Calculated properties

Compound  Symmetry  Case  observed  Method  Remark  Result
Ba5As2  C2/c  -  -  DFT-HSE06  doubtful: it includes the strain energy of another functional's geometry  heat of formation -0.83 eV/atom
FeGaGe  Fddd  -  -  DFT-r2SCAN  -  unit-cell parameter a 4.809 Å; length of lattice vector b 8.564 Å; c 16.61 Å; crystal density 7.696 g/cm3; avg. NN distance r_NN 2.493 Å; smallest interatomic separation 2.456 Å
LaSc2In3  P4/mmm  -  -  MACE-MPA-0 (machine-learned potential)  without LO-TO splitting  ω_max(Γ) 173 cm^-1
Ni5Al  P-62m  -  -  DFT-PBEsol  -  magnetic moment 0.15 μ_B/atom
YIrAl4Si2  P4/mmm  Ni substituting for Ir, 1 in 4  -  DFT-PBEsol  -  ΔE_sub 1.07 eV
wurtzite-derived MgGeN2  -  Pd(Ge), 1 in 8  MgGeN2 (Pna21): band gap 4.28 eV (film, optical transmittance)  DFT-HSE06  doubtful  calculated largest energy gap near the Fermi level 1.465 eV
Hf2Si  -  slab cut parallel to the (10-10) plane, about 12 Å thick, with Ta for the outermost Hf  -  DFT-PBEsol  -  avg. NN distance r_NN 2.684 Å; vertical distance between the top and bottom atoms 10.46 Å; minimum distance d_min from a substitution site to any atom in the rest of the slab 2.637 Å
Mg2ZrPt3  P4/mmm  neutral Pt vacancy (next to 8 Mg and 4 Pt), 24-atom cell  -  DFT-r2SCAN  -  mean outward relaxation of the nearest neighbours around the defect -0.013 Å; displacement d_max of the most displaced host atom 0.027 Å
Ti8C4O3  C2/m  S(C) (site 3 of 3), 1 in 8  -  PET-MAD-S 1.6 (machine-learned potential)  -  ΔE_sub 0.32 eV
PtCu8  I4/mmm  -  -  MEAM (force field)  -  Hill shear modulus 49.08 GPa; polycrystalline Young's modulus (Hill) 132.7 GPa; elastic stiffness constant C11 233.2 GPa; elastic stiffness constant C12 84.10 GPa; elastic stiffness constant C13 131.8 GPa; elastic stiffness constant C33 182.1 GPa
TlF(010)  Pmmn  17.8 Å film  -  DFT-HSE06  -  calculated band gap 4.11 eV
TiCu2Ga  Fm-3m  -  -  r2SCAN+D3(BJ)-ATM  -  heat of formation -0.28 eV/atom
MgCd5Te6  P2  neutral Mg(i), 24-atom cell  -  DFT-r2SCAN  -  displacement d_max of the most displaced host atom 0.117 Å
GaAl5PAs5  Pmm2  -  -  evGW0@r2SCAN  -  calculated largest energy gap near the Fermi level 1.816 eV; calculated highest occupied to lowest unoccupied eigenvalue gap 1.816 eV
chalcopyrite CdGeP2  I-42d  Co substituting for Ge, 1 in 8  -  DFT-r2SCAN  -  unit-cell parameter a 5.743 Å; c 10.73 Å; mean dopant–neighbour distance over the 4 closest atoms 2.175 Å; volume change per atom -1.528 %
SrIrZnSn  R3m  -  -  MS1  -  DOS within ~0.4 eV of E_F 0.425 states/eV per atom
ordered GaAs0.75Sb0.25  Pmm2  neutral v(As) (site 2 of 2), 32-atom cell  -  DFT-r2SCAN  -  net spin magnetic moment per cell 0.926 Bohr magnetons; maximum local spin moment 0.089 Bohr magnetons
MgSeO4(100)  I-4  8.1 Å film  -  N12-SX  -  calculated direct band gap 6.007 eV
VWGe4  P4/mmm  -  -  DFT-HSE06  -  calculated band gap 0.00 eV
Sc3GaN4  C2/m  Sn substituting for Ga, 1 in 4  -  GAM  -  ΔE_sub 1.08 eV
Ba2SrTi2O7  Cmmm  -  -  SevenNet-0 (machine-learned potential)  -  ω_max(Γ) of the simulation cell 713.7 cm^-1; mixing enthalpy with respect to I4/mmm Sr3Ti2O7 and I4/mmm Ba3Ti2O7 9.204 meV atom⁻¹
Cd4SnSe5  I4/mmm  -  -  DFT-PBEsol  without LO-TO splitting  ω_max(Γ) 165 cm^-1
NbW3S6Se2  P3m1  neutral v(W) (site 3 of 3), 48-atom cell  -  GFN1-xTB (tight binding)  -  DOS within ~0.4 eV of E_F 0.424 states/eV per atom
CoPdZnO4  Imma  Cd substituting for Zn, 1 in 4  -  r2SCAN+rVV10  -  DOS within ~0.4 eV of E_F 0.130 states/eV per atom; net spin magnetic moment per cell 0.003 Bohr magnetons; maximum local spin moment 0.535 Bohr magnetons
PtGaGe  F-43m  (110) surface, 4.2 Å film  -  DFT-HSE06  -  calculated band gap 0.00 eV
Tl2HgSnSe4  I-42m  Ag substituting for Hg, 1 in 4  -  DFT-r2SCAN  -  unit-cell parameter a 8.049 Å; c 6.997 Å; mean dopant–neighbour distance over the 4 closest atoms 2.749 Å; volume change per atom -2.280 %
ordered In0.4Ga0.6As0.6Sb0.4  Cm  Sn(As) (site 1 of 3), 1 in 9  -  DFT-r2SCAN  -  unit-cell parameter a 14.23 Å; length of lattice vector b 4.258 Å; c 10.49 Å; mean dopant–neighbour distance over the 4 closest atoms 2.643 Å; volume change per atom 1.218 %
BaPdAgSb2  Cmme  -  -  r2SCAN+SOC  -  DOS within ~0.4 eV of E_F 0.362 states/eV per atom
HfSnSe2Te2  P-3m1  neutral Te(Sn), 24-atom cell, from the pure elements  -  HSE06+D3(BJ)  doubtful: it includes the strain energy of another functional's geometry  defect formation enthalpy ΔH_f 1.45 eV
Hf4PdGa  P4/mcc  Pt(Pd), 1 in 4  -  DFT-PBEsol  -  ΔE_sub -0.87 eV
MoGeSi(110)  P4/mmm  4.6 Å film  -  PET-OMat-S (machine-learned potential)  -  surface energy per unit area 1.65 J/m2
Sr2ScBiO6  R-3  -  -  SOGGA  -  electron band mass 0.63 mₑ